First-principles data

Q: What does DFT (r2SCAN) give for NTi (+4.5% shear strain between [001] and [110])?
A: The D(E) averaged from about 0.2 eV below to about 0.2 eV above E_F is 0.409 states/eV per atom, the mean Fermi speed is 7.199 10⁵ m/s, the strain-induced change in total energy is 10.77 meV atom⁻¹ and the shear component of the stress tensor is 8.110 GPa.

Task: estimate the DFT (PBE) result for dhcp Al (+3% biaxial strain in the (0001) plane, other dimensions held).
Answer: D(E) averaged from about 0.2 eV below to about 0.2 eV above E_F 0.442 states/eV per atom, mean Fermi speed 12.75 10⁵ m/s, strain-induced change in total energy 15.96 meV atom⁻¹ and mean in-plane stress σ_∥ (positive = tensile) 4.611 GPa

Task: estimate the SevenNet-l3i5 (machine-learned potential) result for Pb2HfTiO6 (space group Amm2) (remark: without LO-TO splitting).
Answer: highest-frequency Γ mode without LO–TO splitting 757 cm^-1

Q: What does HSE06@PBE give for CdZn5O6 (space group Cm)?
A: The calculated VBM–CBM gap is 2.05 eV.

Task: estimate the DFT (r2SCAN) result for L12 Au3Ag (space group Pm-3m) (remark: doubtful).
Answer: mean Fermi speed 10.74 10⁵ m/s

Q: What does MACE-MPA-0+D3(BJ) (machine-learned potential) give for ordered Zr0.5Ti0.5SSe (space group P3m1)?
A: The elastic modulus C44 is 5.62 GPa and the Poisson's ratio from the Hill-averaged bulk and shear moduli is 0.301.

Q: What does DFT (PBEsol) give for GaAl2P3 (space group C222) (-2% biaxial strain in the (010) plane)?
A: The lattice constant a is 5.352 Å, the lattice constant b is 16.70 Å, the lattice constant c is 5.350 Å, the density is 3.009 g/cc, the average nearest-neighbor distance ⟨d_NN⟩ is 2.347 Å and the shortest bond length from Al to its first coordination sphere is 2.348 Å.

Q: What does DFT (PBE) give for Mg2Zn3O5 (space group R3m)?
A: The m_h* (harmonic average over directions) is 0.816 m_0.

Q: What does DFT (PBE) give for ordered Ge0.75Si0.25 (space group P-4m2)?
A: The calculated VBM–CBM gap is 0.18 eV.

In the lab, unstrained CaF2 (Fm-3m) shows a smallest direct gap of 12.1 eV (far-UV reflectance).
Q: What does GW (G0W0 from PBEsol) give for CaF2 (space group P4_2/mnm) (+1.2% biaxial strain in the (001) plane)?
A: The calculated direct band gap is 10.30 eV.

Task: estimate the DFT (PBE) result for ordered Ba0.5Sr0.5Hf0.5Zr0.5O3 (space group Pmmm).
Answer: calculated direct band gap 3.590 eV

Q: What does DFT (PBE) give for Cr6Dy3Zn2 (space group I-42m)?
A: The ΔE_f is 0.21 eV atom⁻¹.

Task: estimate the DFT (PBEsol) result for strontiofluorite (F2Sr) (-1% biaxial strain in the (110) plane).
Answer: strain-induced change in total energy 1.590 meV atom⁻¹ and mean in-plane stress σ_∥ (positive = tensile) -1.310 GPa

Q: What does DFT (PBEsol) give for YMn2Si2 (space group I4/mmm)?
A: The mean atomic volume is 15.1 Å^3/atom.

Task: estimate the r²SCAN+D3(BJ) result for CaCO3 (space group Pnma) (+1.6% biaxial strain in the (001) plane, other dimensions held).
Answer: CBM effective mass 1.33 m_0

Measurements on unstrained Mo6NaSe8 (R-3) find a volume of 20.66 Å³/atom (300 K, diffraction).
Task: estimate the GFN1-xTB (tight binding) result for Chevrel-phase Mo6NaSe8 (+2.4% biaxial strain in the (0001) plane).
Answer: mean atomic volume 21.0 Å^3/atom

Task: estimate the DFT (PBEsol) result for CdErInY (space group F-43m).
Answer: density 7.892 g/cc, average nearest-neighbor distance ⟨d_NN⟩ 3.209 Å, lattice constant a 7.410 Å and mean bond length between the In site and its 8 nearest neighbours 3.209 Å

Task: estimate the revPBE result for AuO2Sb (space group R-3m) (on the lattice of AuAlO2).
Answer: calculated VBM–CBM gap 0.00 eV

Q: What does PBE+D3(BJ) give for ordered W0.5Mo0.5S2 (space group R3m) (+2.25% biaxial strain in the (0001) plane, other dimensions held)?
A: The m_h* (harmonic average over directions) is 0.605 m_0, the strain-induced change in total energy is 15.13 meV atom⁻¹ and the mean in-plane stress σ_∥ (positive = tensile) is 6.178 GPa.

Q: What does PET-OMat-S (machine-learned potential) give for CrFeNi4Pt2 (space group Pmmm)?
A: The ΔE_f is -0.15 eV atom⁻¹.

Task: estimate the DFT (PBEsol) result for ordered Ge0.25Si0.75 (space group Pmc2_1) (+2.25% shear strain between [001] and [100]).
Answer: lowest q = 0 optical phonon frequency ν_opt (minus sign if imaginary) 71.76 cm^-1

Task: estimate the DFT (r2SCAN) result for ordered K0.5Li0.5TaO3 (space group R32).
Answer: m_h* (harmonic average over directions) 2.166 m_0

When MgS (Fm-3m) is measured, a = 5.2 Å (298 K, X-ray powder diffraction) and the density is 2.68 g/cm³ (cubic, 298 K).
Q: What does DFT (PBE) give for rock-salt MgS (space group Fm-3m)?
A: The lattice constant a is 5.224 Å, the density is 2.627 g/cc, the average nearest-neighbor distance ⟨d_NN⟩ is 2.612 Å, the shortest bond length from Mg to its first coordination sphere is 2.612 Å and the maximum distance from Mg to its first-shell neighbors is 2.612 Å.

Q: What does PET-OMat-S (machine-learned potential) give for Bi2FeInO6 (space group R3) (remark: without LO-TO splitting)?
A: The highest-frequency Γ mode without LO–TO splitting is 590 cm^-1.

Measurements on BaO3Ti (R3m) find a volume of 12.83 Å³/atom (diffraction).
Q: What does DFT (PBE) give for rhombohedral BaO3Ti (space group R3m)?
A: The mean atomic volume is 13.5 Å^3/atom.

Q: What does DFT (r2SCAN) give for Br3CsV (space group P6_3/mmc) (+3% biaxial strain in the (10-10) plane) (remark: not the ground state)?
A: The lowest q = 0 optical phonon frequency ν_opt (minus sign if imaginary) is 21.54 cm^-1.

Q: What does PET-OMat-S+D3(BJ) (machine-learned potential) give for ordered Mg0.5Zn0.5Se (space group R3m) (+1% uniaxial strain along [11-20])?
A: The mean atomic volume is 24.3 Å^3/atom.

Q: What does r²SCAN+rVV10 give for I6TiV (space group P-31m) (+0.5% uniaxial strain along [0001])?
A: The magnetic moment per atom is 0.37 μB per atom.

Task: estimate the DFT (PBE) result for Ba2O6SnTi (space group R-3m) (on the lattice of Pb2SnTiO6).
Answer: lowest q = 0 optical phonon frequency ν_opt (minus sign if imaginary) 114.5 cm^-1, one-third of the trace of the high-frequency dielectric tensor 5.289, n_∞ (orientational average) 2.300 and double refraction (n_e − n_o) 0.006

Q: What does MS2 give for AgNi2Sn (space group Fm-3m) (+3% uniaxial strain along [111], other dimensions held)?
A: The D(E) averaged from about 0.2 eV below to about 0.2 eV above E_F is 0.544 states/eV per atom and the mean Fermi speed is 6.454 10⁵ m/s.

Task: estimate the EAM (force field) result for CoFeNi (space group Imm2) (+0.5% uniaxial strain along [010]).
Answer: mean atomic volume 11.2 Å^3/atom

Q: What does DFT (PBE) give for Ba2Cl2N2Si (space group C2/m) (at 2 GPa)?
A: The mean atomic volume is 25.7 Å^3/atom.